Calculated properties

- wurtzite indium monophosphide [#186]: DFT (r2SCAN) bulk modulus K 68 GPa; vs measured: InP (F-43m): bulk modulus 71 GPa (from measured elastic constants)
- ZnSiSb2 [#122], (100) surface plane: r2SCAN+rVV10 specific surface energy 0.76 J m-2